Computed values

orthorhombic Pca2₁ Hf0.5Zr0.5O2 (σ = 0, single SQS configuration, Hf16Zr16O64) was studied in LDA, where its lattice constant a equals 5.198 Å, its lattice constant b equals 4.997 Å and its lattice constant c equals 5.014 Å.
Within r2SCAN, wurtzite GaN with La on 33.3% of the cation sites (stress-free, one quasi-random Ga32La16N48 cell) (remark: not checked against measurements) is found to have a lattice constant a of 3.445 Å and a lattice constant c of 5.532 Å.
rutile TiO2 with 1 Mg_Ti and 2 H_i per 16-f.u. cell (zero-stress geometry in P-1, lowest-energy atomic arrangement found, directions of the perfect rutile cell, taking a ≤ b) was studied in r2SCAN+rVV10 (remark: not checked against measurements; the rutile cell can't hold a distortion that may lower it), where its lattice constant a equals 4.547 Å, its lattice constant b equals 4.672 Å, its lattice constant c equals 2.956 Å, its volume per formula unit equals 31.40 Å³ and its largest deviation of a cell angle from 90° equals 0.5 degrees.
La-doped wurtzite Al0.75Sc0.25N with La on 16.7% of cation sites ((0001) film, equibiaxial strain 0%, one SQS realization, cell contents Al28Sc12La8N48) was studied in r2SCAN (remark: not checked against measurements), where its lattice constant a equals 3.370 Å and its lattice constant c equals 5.220 Å.
Y-doped wurtzite Al0.67Sc0.33N with Y on 16.7% of cation sites ((0001) film, equibiaxial strain +3%, one SQS realization, cell contents Al24Sc16Y8N48) was studied in r2SCAN (remark: not checked against measurements), where its lattice constant a equals 3.506 Å and its lattice constant c equals 4.801 Å.
Within r2SCAN, LuCu5 (F-43m) is found to have a lattice constant a of 6.903 Å. Measurements on it find a = 6.97 Å (powder).
Within PBEsol, SrTiO3 (perovskite, 8 f.u. cell, 4 Ba in place of Sr) (one quasi-random cell, (001) film at -2% biaxial strain, space group P42mc, pseudocubic axes a ≤ b) (remark: not checked against measurements; for one orientation of the dopants) is found to have a lattice constant a of 3.862 Å, a lattice constant b of 3.862 Å, a lattice constant c of 4.063 Å, a volume per formula unit of 60.60 Å³ and a mean bond angle at the anions that join octahedra of 171.7 degrees.
Rh3Y (P63/mmc) was studied in r2SCAN, where its lattice constant a equals 5.222 Å and its lattice constant c equals 17.378 Å. In the lab, it shows a = 5.23 Å (CeNi3 type).
L12 Ir3Sc (Pm-3m) was studied in PBEsol, where its lattice constant a equals 3.8963 Å.
a (111) superlattice of rock-salt MgO and CaO (1 and 1 cation planes in turn, stress-free, space group R-3m, pseudocubic axes a ≤ b ≤ c) was studied in r2SCAN+rVV10 (remark: not checked against measurements), where its lattice constant a equals 4.494 Å, its lattice constant b equals 4.494 Å, its lattice constant c equals 4.494 Å, its volume per formula unit equals 22.69 Å³ and its largest deviation of a cell angle from 90° equals 0.2 degrees.
Within LDA, layered hexagonal (held flat) AlN with Sc on 33.3% of the cation sites (clamped to the wurtzite phase's (0001) plane at -2% biaxial strain, one quasi-random Al32Sc16N48 cell) (remark: not checked against measurements) is found to have a lattice constant a of 3.181 Å and a lattice constant c of 4.492 Å.
wurtzite AlN with Mg on 25% of the cation sites and Si on 25% of the cation sites (stress-free, one quasi-random Al24Mg12Si12N48 cell) was studied in r2SCAN+rVV10 (remark: not checked against measurements), where its lattice constant a equals 3.124 Å and its lattice constant c equals 4.980 Å.
Within r2SCAN, Ni2SbTe2 (P63/mmc) (remark: without dispersion, so weakly bound layers or chains may lie too far apart) is found to have a lattice constant a of 3.895 Å and a lattice constant c of 16.510 Å. When it is measured, a = 3.909, c = 15.682 Å (diffraction).
Within r2SCAN, Ta- and N-doped o-HfO2 (Pca2₁), Ta on 3.12% of cation sites and N on 1.56% of anion sites (σ = 0, single SQS configuration, Hf31TaO63N) (remark: not checked against measurements) is found to have a lattice constant a of 5.246 Å, a lattice constant b of 5.025 Å and a lattice constant c of 5.058 Å.
Within r2SCAN+rVV10, planar-constrained hexagonal h-GaN with 20.8% of the cations replaced by B (σ = 0, single SQS configuration, Ga38B10N48) (remark: not checked against measurements) is found to have a lattice constant a of 3.074 Å and a lattice constant c of 5.357 Å.
zinc-blende-type AlN alloyed with In at a cation fraction of 33.3% (σ = 0, single SQS configuration, Al32In16N48) was studied in r2SCAN (remark: not checked against measurements), where its lattice constant a equals 4.572 Å.
zinc blende GaN co-doped with 25% Zn and 12.5% Nb on the cation sites (σ = 0, single SQS configuration, Ga30Zn12Nb6N48) was studied in PBEsol (remark: not checked against measurements), where its lattice constant a equals 4.560 Å.
Within PBEsol, NaCl-type Al0.75Sc0.25N with Ga substituting 16.7% of the cations (σ = 0, single SQS configuration, Al28Sc12Ga8N48) is found to have a lattice constant a of 4.199 Å.
Within LDA, rutile TiO2 ((110) film clamped to the lattice of RuO2, space group Cmm2, the ideal rutile cell's axes a ≤ b) (remark: not checked against measurements) is found to have a lattice constant a of 4.462 Å, a lattice constant b of 4.462 Å, a lattice constant c of 3.077 Å, a volume per formula unit of 30.64 Å³ and a largest deviation of a cell angle from 90° of 0.8 degrees.
Within HSE06, Li-Al co-doped wurtzite ZnO with 4.17% Li and 4.17% Al on the cation sites (σ = 0, single SQS configuration, Zn44Li2Al2O48) (remark: not checked against measurements) is found to have a lattice constant a of 3.237 Å and a lattice constant c of 5.198 Å.
Pca2₁ ZrO2 with 6.25% Al on cation sites, compensated by vacancies on 1.56% of O sites (σ = 0, single SQS configuration, Zr30Al2O63) was studied in r2SCAN+rVV10 (remark: not checked against measurements), where its lattice constant a equals 5.257 Å, its lattice constant b equals 5.044 Å and its lattice constant c equals 5.069 Å.
Within PBEsol, Pca2₁ Hf0.25Zr0.75O2 with 12.5% Gd on cation sites, compensated by vacancies on 3.12% of O sites (σ = 0, single SQS configuration, Zr21Hf7Gd4O62) (remark: not checked against measurements; the polar phase is strongly distorted; a more distorted form of the stress-free polar phase is lower) is found to have a lattice constant a of 5.238 Å, a lattice constant b of 5.114 Å and a lattice constant c of 5.117 Å.
Sc- and F-doped o-ZrO2 (Pca2₁), Sc on 12.5% of cation sites and F on 6.25% of anion sites (σ = 0, single SQS configuration, Zr28Sc4O60F4) was studied in r2SCAN+rVV10 (remark: not checked against measurements), where its lattice constant a equals 5.262 Å, its lattice constant b equals 5.055 Å and its lattice constant c equals 5.091 Å.
Within PBEsol, NiMgGe (Pnma) is found to have a lattice constant a of 6.4298 Å, a lattice constant b of 4.049 Å and a lattice constant c of 6.8455 Å. Experiment gives NiMgGe (Pnma) a = 6.474, b = 4.072, c = 6.943 Å (293 K, diffraction, on the paper's own axes).
an anatase TiO2 supercell of 8 formula units with 1 Ba substituting for Ti and 2 F for O (lowest-energy config. found, stress = 0, SG P-42m, ideal anatase axes, a ≤ b) was studied in LDA (remark: not checked against measurements), where its lattice constant a equals 3.766 Å, its lattice constant b equals 3.766 Å, its lattice constant c equals 10.568 Å and its volume per formula unit equals 37.47 Å³.
Ir3Hf (Pm-3m) was studied in PBEsol, where its lattice constant a equals 3.924 Å. Measurements on it find a = 3.933 Å.
Within PBEsol, SrTiO3 in its perovskite form (film with -0.5% biaxial strain in the (111) plane, P1 symmetry, pseudocubic axes a, b, c from shortest to longest) (remark: not checked against measurements; its symmetry isn't settled) is found to have a lattice constant a of 3.879 Å, a lattice constant b of 3.881 Å, a lattice constant c of 3.891 Å, a volume per formula unit of 58.58 Å³, a mean bond angle at the anions that join octahedra of 170.8 degrees and a largest deviation of a cell angle from 90° of 0.4 degrees.
zinc blende GaN with Mg on 4.17% of the cation sites and O on 4.17% of the anion sites (stress-free, one quasi-random Ga46Mg2N46O2 cell) was studied in LDA (remark: not checked against measurements), where its lattice constant a equals 4.463 Å.
Within PBEsol, Li2RhAl (F-43m) is found to have a lattice constant a of 5.937 Å. Experiment gives it a = 6.011 Å (diffraction).
Within r2SCAN, HfO2:Ce (Pca2₁, Ce on 6.25% of cation sites) ((111) film, equibiaxial strain 0%, one SQS realization, cell contents Hf30Ce2O64) (remark: not checked against measurements) is found to have a lattice constant a of 5.264 Å, a lattice constant b of 5.063 Å and a lattice constant c of 5.093 Å.
Within PBEsol, Be-alloyed rock-salt MgO containing 1 Be in place of Mg per 16 formula units ((001) film clamped to the lattice of NbN, space group Cm, pseudocubic axes a ≤ b) (remark: not checked against measurements) is found to have a lattice constant a of 4.381 Å, a lattice constant b of 4.381 Å, a lattice constant c of 4.090 Å, a volume per formula unit of 19.63 Å³ and a largest deviation of a cell angle from 90° of 0.2 degrees.
wurtzite Al0.67Sc0.33N with substitutional Zn (2.08% of cations) and substitutional O (2.08% of anions) (σ = 0, single SQS configuration, Al31Sc16ZnN47O) was studied in PBEsol (remark: not checked against measurements), where its lattice constant a equals 3.274 Å and its lattice constant c equals 4.955 Å.